First-principles data

Compound & Space group & Case & Theory & Remark & Result & observed \\
\hline
mercuric telluride (HgTe) & F-43m, no. 216 & - & PBE & - & mean atomic volume 37 Å3/atom & volume = 33.85 Å³/atom (diffraction) \\
TiPtSi & F-43m, no. 216 & -0.8% biaxial strain in the (001) plane & PBE & - & theoretical energy band gap 0.8 eV & - \\
VWSb2 & P-3m1, no. 164 & - & RPBE & - & net magnetic moment μ 0.2 μB per atom & - \\
LaBiRu2O6 & P4/mmm & - & PET-OMat-S (machine-learned potential) & - & lowest optical-branch frequency at the BZ center (negative for an imaginary mode) -267.9 cm-1 & - \\
CoAuIn2 & Cmmm, no. 65 & +1% biaxial strain in the (100) plane & PBE & doubtful & max. atomic spin moment ms 1.288 μB & - \\
MnFePtNi & Pmmm, no. 47 & - & PBE & - & net magnetic moment μ 1.8 μB per atom & - \\
CaAuAs & P63/mmc, no. 194 & +2% biaxial strain in the (10-10) plane & r2SCAN & without LO-TO splitting & top zone-centre optical mode 204 cm-1 & - \\
3R-tungsten disulphide & - & -3.6% biaxial strain in the (0001) plane & PBE+D3(BJ) & - & unit-cell edge length a 3.043 Å; unit-cell parameter c 18.44 Å; ρ 8.351 g cm⁻³; avg. NN distance rNN 2.387 Å; shortest bond length from W to its first coordination sphere 2.386 Å; longest center-to-vertex distance in the W coordination polyhedron 2.387 Å & unstrained WS2 (3R, R3m): a = 3.16, c = 18.45 Å, density = 7.73 g/cm³ \\